Calculated properties

We ran PET-OMat-S (machine-learned potential) on Zr₆Al₂InN₃ (zirconium aluminum indium nitride) (space group Cmcm) and found that its cell volume per atom is 17.0 Å³/atom.

We ran SevenNet-l3i5 (machine-learned potential) on the Ti-Co compound Ti₂Co₇ (space group Fmmm) and found that its cell volume per atom is 12.0 Å³/atom.

When SnV₂S₆ (tin vanadium sulfide) (space group C2/m) is calculated with rev-vdW-DF2, the cell volume per atom is 19.3 Å³/atom.

When the Ti-Al compound Ti₂Al (space group P6₃/mmc) is calculated with PET-OMat-S (machine-learned potential), the cell volume per atom is 16.5 Å³/atom.

When Li₂CaBr₄ (lithium calcium bromide) (space group C2/m) is calculated with PET-MAD-S 1.6+D3(BJ) (machine-learned potential), the cell volume per atom is 27.5 Å³/atom.

When SrZn2F6 (space group P-31m) is calculated with SevenNet-0 (machine-learned potential), the cell volume per atom is 14.8 Å³/atom.

We ran DFT-PBEsol on orthorhombic-I HfO2 (space group Pbca) and found that its cell volume per atom is 10.9 Å³/atom. When HfO2 (Pbca) is measured, the volume is 11.04 Å³/atom (diffraction).

When TiTaZrHfO₈ (space group P2) is calculated with DFT-r2SCAN, the cell volume per atom is 13.4 Å³/atom.

We ran DFT-r2SCAN on LaNi₂BiAs (lanthanum nickel bismuth arsenide) (space group P4/nmm) and found that its cell volume per atom is 19.6 Å³/atom.

We ran rVV10 on BiSb3Se4Cl4 (space group Cm) and found that its cell volume per atom is 29.4 Å³/atom.

When the Sr-Pt-Al compound Sr₂Pt₂Al₃ (space group C2/m) is calculated with DFT-PBEsol, the cell volume per atom is 21.7 Å³/atom.

We ran DFT-r2SCAN on Ir₂CaSiGe (space group P4/nmm) and found that its cell volume per atom is 17.3 Å³/atom.

We ran DFT-r2SCAN on TaWSi (tantalum tungsten silicide) (space group P-62m) and found that its cell volume per atom is 15.3 Å³/atom.

We ran PBE0 on K₂TaNbO₆ (potassium tantalum niobium oxide) (space group Fm-3m) and found that its cell volume per atom is 12.6 Å³/atom.

We ran DFT-r2SCAN on HgPbTe₂ (mercury lead telluride) (space group P4/mmm) and found that its cell volume per atom is 31.8 Å³/atom.

We ran vdW-DF2 on SnGeBi₄Se₈ (space group Cm) and found that its cell volume per atom is 32.3 Å³/atom.

We ran DFT-r2SCAN on HfTiZnN (hafnium titanium zinc nitride) (space group Cmcm) and found that its cell volume per atom is 13.6 Å³/atom.

We ran DFT-PBEsol on Au₂Tl₂Th₂Se₅S (space group Amm2) and found that its cell volume per atom is 26.2 Å³/atom.

When NaCl-type gallium(II) telluride is calculated with DFT-r2SCAN, the cell volume per atom is 25.2 Å³/atom. Experiment gives GaTe (C2/m) a volume of 29.94 Å³/atom (diffraction).

We ran MACE-MPA-0 (machine-learned potential) on the Ti-In-Ag-Al compound Ti₄InAg₅Al₆ (space group Fmmm) and found that its cell volume per atom is 16.7 Å³/atom.

When Ti₂F₃I₃ (space group Amm2) is calculated with DFT (LDA), the cell volume per atom is 25.2 Å³/atom.

We ran DFT-r2SCAN on Sc₄BiS₃ (scandium bismuth sulfide) (space group Pmmm) and found that its cell volume per atom is 20.2 Å³/atom.

When SrPb2C3O9 (space group C2) is calculated with MACE-MPA-0 (machine-learned potential), the cell volume per atom is 15.1 Å³/atom.

When GaIn₃AlN₅ (gallium indium aluminum nitride) (space group Imm2) is calculated with DFT-r2SCAN, the cell volume per atom is 13.6 Å³/atom.